Q: What does r2SCAN meta-GGA give for NiNb$_2$O$_6$ (nickel(II) niobate) (space group Cmmm) (remark: not the ground state)?
A: The volume per atom is 11 Å³/atom.
Experiment gives NiNb2O6 (Pbcn) a volume of 11.16 Å³/atom (diffraction).

Task: estimate the DD-RSH-CAM result for β-berlinite (aluminium orthophosphate).
Answer: computed minimum vertical band gap 10.80 eV

Q: What does GGA-PBEsol give for BaSb$_4$ (space group P2$_1$/c) (in the unit cell of CaSb$_4$)?
A: The DOS within ~0.2 eV of E$_F$ is 0.335 states/eV per atom.

Task: estimate the PET-OMAD-S (machine-learned potential) result for Sc$_4$ZrAg$_5$ (space group P4/mmm).
Answer: ΔE$_f$ -0.2 eV atom⁻¹

Q: What does GGA-PBEsol give for MoMnFeZn (space group F-43m) ((001)-plane biaxial strain: -4.5%)?
A: The DOS within ~0.2 eV of E$_F$ is 1.043 states/eV per atom, the avg. Fermi velocity v$_F$ is 2.236 10⁵ m/s, the DOS spin polarization near E$_F$ is -52.73 %, the largest local spin magnetic moment μ$_{spin}$ is 1.419 μB, the spin-orbit-induced magnetic anisotropy energy (positive for an easy axis) is 0.140 meV atom⁻¹ and the volumetric magnetocrystalline anisotropy K$_{mc}$ (positive for easy axis, negative for easy plane) is 1.817 MJ/m³.

Task: estimate the LDA (VWN) result for Fe$_9$Al$_2$In (space group P-3m1).
Answer: DOS within ~0.4 eV of E$_F$ 0.813 states/eV per atom, DOS spin polarization near E$_F$ -28.73 % and largest local spin magnetic moment μ$_{spin}$ 2.300 μB

Q: What does r2SCAN+D3(BJ) give for SnMo$_2$S$_5$Te (space group P3m1)?
A: The volume per atom is 20 Å³/atom.

Q: What does HSE06+BSE give for C$_6$H$_{16}$B$_2$Cl$_4$N$_2$ (space group P-1) ((001)-plane biaxial strain: +4.5%)?
A: The lowest direct exciton binding energy is 1.798 eV, the lowest dipole-allowed exciton energy is 5.984 eV and the n at 589 nm including e–h interaction is 1.679.

Q: What does r2SCAN meta-GGA give for FeAgO$_4$ (space group I-4) (remark: doubtful)?
A: The DOS spin polarization near E$_F$ is 62.43 %.

Task: estimate the DD-RSH-CAM result for GeBr3 (space group R-3).
Answer: computed minimum vertical band gap 5.548 eV

Q: What does SevenNet-0 (machine-learned potential) give for CoPt$_7$ (space group Fm-3m)?
A: The volume per atom is 15 Å³/atom.

Q: What does GGA-PBEsol give for Cs4AuH3 (space group Pmm2)?
A: The volume per atom is 35 Å³/atom.

Task: estimate the GGA-PBEsol result for MnAu$_3$Ga (space group P2$_1$/m).
Answer: ΔE$_f$ -0.1 eV atom⁻¹

Task: estimate the HSE06 hybrid DFT result for CaLa$_2$HfO$_6$ (space group R-3).
Answer: ρ 6.690 g cm⁻³, mean NN distance 2.153 Å, a 5.961 Å, lattice parameter c 14.34 Å and average distance from the Hf site to its 6 nearest neighbors 2.075 Å

Task: estimate the r2SCAN meta-GGA result for InB$_3$PBi$_3$ (space group Pmm2).
Answer: ρ 7.862 g cm⁻³, mean NN distance 2.287 Å, a 3.627 Å, length of lattice vector b 8.645 Å and lattice parameter c 5.424 Å

Task: estimate the r2SCAN+rVV10 result for NbTiPt2S8 (space group C2/m).
Answer: average distance from the Ti site to its 6 nearest neighbors 2.453 Å

Task: estimate the MGGAC result for RuRhCo$_6$ (space group Pmm2).
Answer: net magnetization 1.5 μB per atom

Q: What does PET-OMat-S (machine-learned potential) give for HoAl$_2$ (space group Fd-3m) (uniaxially strained by +3.6% along [001]) (remark: not the ground state)?
A: The volume per atom is 21 Å³/atom.

Task: estimate the r2SCAN meta-GGA result for BaMg$_2$AgSi (space group I4mm) (under biaxial strain of +3% in the (001) plane, other dimensions fixed) (remark: doubtful: the average over energy may be far from the value at the Fermi level itself, and can even change the other way).
Answer: DOS within ~0.2 eV of E$_F$ 0.431 states/eV per atom

Q: What does GGA-PBEsol give for D019 Ti3In (space group P63/mmc)?
A: The spectral reflectance at 589 nm is 51.20 %, the real refractive index (589 nm) is 3.172, the k (589 nm) is 2.932, the real refractive index (193 nm) is 1.795 and the k (193 nm) is 2.294.

Q: What does evGW0@PBEsol give for Sn$_3$Si$_2$GeN$_8$ (space group Cm)?
A: The computed minimum vertical band gap is 2.137 eV.

Q: What does BLYP give for Sr$_2$Ga$_2$Bi (space group Cmmm)?
A: The ΔE$_f$ is -0.7 eV atom⁻¹.

Q: What does PET-OMAD-S (machine-learned potential) give for HfSiC$_2$ (space group R3m) (uniaxially strained by +1.5% along [0001])?
A: The volume per atom is 13 Å³/atom.

Task: estimate the HSE06 hybrid DFT result for Ta$_2$WMo$_6$ (space group C2/m) (uniaxially strained by +1% along [001]).
Answer: computed bandgap 0.0 eV

Q: What does PET-OMat-S (machine-learned potential) give for V$_2$WRe$_2$ (space group R-3m)?
A: The c$_{44}$ is 135.2 GPa, the ν$_H$ is 0.300, the longitudinal wave speed c$_L$ in a polycrystal is 5.455 km s⁻¹, the transverse sound velocity v$_t$ of the polycrystalline aggregate is 2.915 km s⁻¹ and the θ$_D$ from elastic constants is 397.4 K.

Task: estimate the HSE06 hybrid DFT result for LiNbO3-type ZnTiO3 (space group R3c) (+2.4% uniaxial strain along [0001]).
Answer: a 5.061 Å, lattice parameter c 14.06 Å, ρ 5.149 g cm⁻³, mean NN distance 1.885 Å, minimum first-shell coordination distance d$_{min}$ of Zn 2.032 Å and maximum first-shell bond length around zinc 2.240 Å
When unstrained ZnTiO3 (LiNbO3 type, R3c) is measured, a = 5.095, c = 13.718 Å. When unstrained ZnTiO3 (R-3) is measured, the density is 5.12 g/cm³ (298 K).

Q: What does HSE06 hybrid DFT give for La$_8$AsP$_3$Sb$_4$ (space group I4/mmm)?
A: The computed bandgap is 0.0 eV.

Q: What does r2SCAN meta-GGA give for MgSc$_2$HfO$_6$ (space group R-3)?
A: The θ$_D$ from elastic constants is 550.0 K.

Q: What does GFN1-xTB (tight binding) give for Al$_2$GaP$_2$As (space group I4mm) ((110)-plane biaxial strain: +1%)?
A: The elastic strain energy is 2.094 meV atom⁻¹ and the mean in-plane normal stress in the tension-positive convention is 1.795 GPa.

Task: estimate the r2SCAN meta-GGA result for MgCd2Hg2Se5 (space group C2221).
Answer: directional harmonic mean hole mass ⟨1/m$_h$*⟩⁻¹ 0.197 m₀ and relative energy vs. I-4m2 ordering 2.239 meV atom⁻¹

Q: What does DFT-LDA give for ScAgGa (space group P-62m)?
A: The DOS within ~0.2 eV of E$_F$ is 0.470 states/eV per atom.

Q: What does r2SCAN meta-GGA give for Ir$_5$Co (space group Amm2) (AFM ↑↓↑↓)?
A: The DOS within ~0.4 eV of E$_F$ is 1.092 states/eV per atom and the largest local spin magnetic moment μ$_{spin}$ is 1.951 μB.